Q: What does hybrid DFT (HSE06) give for LaInOSe2 [#129]?
A: The computed band gap is 1.73 eV.

Task: estimate the r²SCAN+rVV10 result for RbK3S2 [Pmc21].
Answer: electron effective mass 0.34 m₀

Q: What does r²SCAN+rVV10 give for Tl2PaSb2S6 [C2/m]?
A: The separation of the two highest valence bands in the VBM spin channel is 1.30 eV and the depth of the opposite-spin valence-band top below the VBM is 1.36 eV.

Q: What does r²SCAN+rVV10 give for Ge5Te6 [#166]?
A: The plasma frequency ωp is 3.29 eV, the Fermi-surface rms average of vF is 4.57 ×10⁵ m/s, the electrical resistivity times electron MFP is 22.9 ×10⁻¹⁶ Ω m², the smallest principal plasma frequency is 2.64 eV, the maximum plasma frequency is 3.57 eV and the ρλ product along the best axis is 19.7 ×10⁻¹⁶ Ω m².

Task: estimate the DFT (r2SCAN) result for Zr2PdZn3 [#69].
Answer: interband imaginary permittivity ε″ at 0.5 eV 53, interband imaginary permittivity ε″ at 0.75 eV 39, interband imaginary permittivity ε″ at 1 eV 33, interband imaginary permittivity ε″ at 1.25 eV 36, interband imaginary permittivity ε″ at 1.5 eV 35 and interband imaginary permittivity ε″ at 2 eV 26

Task: estimate the DFT (r2SCAN) result for Ce3Pm2HoN6 [#12].
Answer: cell volume per atom 16.0 Å3/atom

Task: estimate the DFT (r2SCAN) result for Mg7Pd2Ag [#156].
Answer: width of the photon-energy range with hyperbolic dispersion 0.00 eV and mean imaginary dielectric constant ε₂ due to interband transitions at wavelengths of 800 to 2500 nm 37

Q: What does r²SCAN+rVV10 give for La2MgSb2 [#127]?
A: The cell volume per atom is 30.2 Å3/atom.

Task: estimate the r²SCAN+rVV10 result for Na2Ba3PaS6 [#12].
Answer: cell volume per atom 27.9 Å3/atom

Q: What does DFT (r2SCAN) give for LiH3F4 [R-3c]?
A: The electron effective mass is 0.62 m₀.

Task: estimate the r²SCAN+rVV10 result for KZnPuSe3 [Cmcm].
Answer: m*_DOS (electrons) 4.6 m₀, effective density of states in the conduction band at room temperature 2.5e+20 cm^-3, ΔE to next CB (same spin) 0.07 eV, absolute energy difference between the majority- and minority-spin conduction band edges 1.00 eV, hole effective mass 1.1 m₀ and valence band DOS mass 1.3 m₀

Task: estimate the DFT (r2SCAN) result for CeRu2P2 [#139].
Answer: Ce 5d electron count per atom (filled states) 2.3, occupied Ce 5d band center relative to the Fermi level -3.34 eV, Ce 4f electron count per atom (filled states) 1.1, occupied Ce 4f band center relative to the Fermi level -0.67 eV, Ru 4d electron count per atom (filled states) 7.4 and occupied Ru 4d band center relative to the Fermi level -3.27 eV

Q: What does r²SCAN+rVV10 give for C3H7NO2 [Pna21]?
A: The cell volume per atom is 7.7 Å3/atom.
Measurements on it find a volume of 8.12 Å³/atom (293 K, diffraction).

Q: What does r²SCAN + SOC give for BaMg2P2 [#164]?
A: The spin-orbit split-off energy is 0.079 eV, the spin-orbit-induced spin splitting in the valence band is 0.00 meV, the k-linear spin-splitting coefficient of the valence band is 0.00 eV Å, the spin-splitting energy ΔE (CB) is 0.00 meV and the conduction band spin splitting parameter αc is 0.00 eV Å.

Task: estimate the DFT (r2SCAN) result for Ca2Cu2Ge3 [#63].
Answer: ΔHf -0.48 eV/atom

Q: What does DFT (r2SCAN) give for Ca2PtAl3 [#194]?
A: The reflectivity (450 nm) is 56 %, the reflectivity (550 nm) is 51 %, the reflectivity (633 nm) is 55 % and the reflectivity (650 nm) is 55 %.

Task: estimate the r²SCAN+rVV10 result for NaSrBiSe3 [#11].
Answer: magnitude of the Sr quadrupole coupling constant 8.25 MHz, position of the highest-frequency peak in the strontium NQR spectrum 1.37 MHz, Vzz(Bi) -11.4 ×10²¹ V/m², electric field gradient asymmetry η at the bismuth nucleus 0.21, magnitude of the Bi quadrupole coupling constant 116 MHz and position of the highest-frequency peak in the bismuth NQR spectrum 19.3 MHz

Task: estimate the DFT (r2SCAN) result for AgZnAl2 [#166].
Answer: Vzz(Ag) -2.63 ×10²¹ V/m², electric field gradient asymmetry η at the silver nucleus 0.00, Vzz(Zn) -4.90 ×10²¹ V/m², electric field gradient asymmetry η at the zinc nucleus 0.00, magnitude of the Zn quadrupole coupling constant 14.5 MHz and position of the highest-frequency peak in the zinc NQR spectrum 4.34 MHz

Task: estimate the DFT (r2SCAN) result for HfMnGa2 [#62].
Answer: ΔHf -0.43 eV/atom

Task: estimate the DFT (r2SCAN) result for delafossite copper scandium oxide [#166].
Answer: elastic constant C11 224 GPa, elastic constant C12 72.3 GPa, elastic constant C13 106 GPa, elastic constant C33 395 GPa, elastic constant C44 21.0 GPa and elastic constant C14 -1.1 GPa

Task: estimate the DFT (r2SCAN) result for Fr3Rh2H9 [#194].
Answer: distance to the convex hull 0.0 meV per atom, mass density 5.30 g/cc and energy of formation including the spin-orbit interaction -0.319 eV/atom

Q: What does r²SCAN+rVV10 give for C10H10LiNO3 [#5]?
A: The elastic constant C11 is 28.6 GPa, the elastic constant C12 is 15.6 GPa, the elastic constant C13 is 11.5 GPa, the elastic constant C22 is 26.0 GPa, the elastic constant C23 is 7.6 GPa and the elastic constant C33 is 22.2 GPa.

Task: estimate the r²SCAN+rVV10 result for K2Pu2Br7 [#65].
Answer: shortest Pu–Br bond length 3.00 Å and shortest K–Br bond length 3.19 Å

Task: estimate the DFT (r2SCAN) result for Zr2Ti3S2 [#12].
Answer: ΔHf -1.03 eV/atom

Task: estimate the DFT (r2SCAN) result for Ni2AgZn3 [P4/mmm].
Answer: reflection dip wavelength λ_dip 460 nm and reflectivity at the dip wavelength 39 %

Q: What does r²SCAN+rVV10 give for K2Ho2US6 [#12]?
A: The b-axis hole effective mass is 35 m₀.

Task: estimate the hybrid DFT (HSE06) result for C7H4FeN2O6 [#33].
Answer: computed minimum direct energy gap 1.82 eV

Q: What does DFT (r2SCAN) give for YZr5O12 [#1]?
A: The elastic constant C44 is 94.0 GPa, the elastic constant C55 is 65.9 GPa, the elastic constant C66 is 61.6 GPa, the elastic constant C14 is 1.1 GPa, the elastic constant C15 is -2.2 GPa and the elastic constant C16 is -16.5 GPa.

Task: estimate the DFT (r2SCAN) result for YScGe [I4/mmm].
Answer: bulk elastic modulus 76 GPa

Task: estimate the r²SCAN+rVV10 result for AgTeSe3 [#12].
Answer: D(EF) 0.064 per eV per atom

Q: What does DFT (r2SCAN) give for NiZn2 [#63]?
A: The shortest Ni–Zn bond length is 2.54 Å and the nearest-neighbour spacing d(Zn–Zn) is 2.55 Å.

Task: estimate the r²SCAN+rVV10 result for RbNbCl6 [#15].
Answer: elastic constant C46 -0.5 GPa